How well do first-principles methods describe SrPt2Cd4 (P42/mnm)?

### Lattice constant a
| source | value | notes |
|---|---|---|
| r²SCAN | 8.266 Å | calculated |
| experiment | 8.235 Å | 293 K, diffraction |

### Lattice constant c
| source | value | notes |
|---|---|---|
| r²SCAN | 4.484 Å | calculated |
| experiment | 4.482 Å | 293 K, diffraction |

### Volume
| source | value | notes |
|---|---|---|
| r²SCAN | 21.93 Å³/atom | calculated |
| r2SCAN+rVV10 | 21.53 Å³/atom | calculated |
| experiment | 21.71 Å³/atom | 293 K, diffraction |